DFT results

Y5Au2Sb [I4/mcm] by GGA-PBE -> net magnetic moment μ 0.0 μB per atom
NiLaBa2O5 [Ima2] by r2SCAN+U -> net magnetic moment μ 0.0 μB per atom
Zr2Sb [I4/mmm] by r²SCAN -> net magnetic moment μ 0.0 μB per atom
RhNaGeO4 [Pmc2_1] by r²SCAN -> net magnetic moment μ 0.0 μB per atom
VSrBaO4 [I4mm] by r2SCAN+U -> net magnetic moment μ 0.0 μB per atom
hematite (iron sesquioxide) by GGA-PBE -> net magnetic moment μ 2.0 μB per atom [experiment: saturation moment per atom = 0.002 μB (α (hematite), in a saturating field, along perpendicular to [111], weak ferromagnetic moment of canted antiferromagnet)]
Bi2TaO5F [Pc] by r²SCAN -> net magnetic moment μ 0.0 μB per atom
UAsS [I4/mmm] by r²SCAN (remark: the magnetic order is undecided) -> net magnetic moment μ 0.9 μB per atom [experiment: UAsS (P4/nmm): saturation moment per atom = 0.39 μB (4.2 K, spontaneous moment from easy-axis magnetisation)]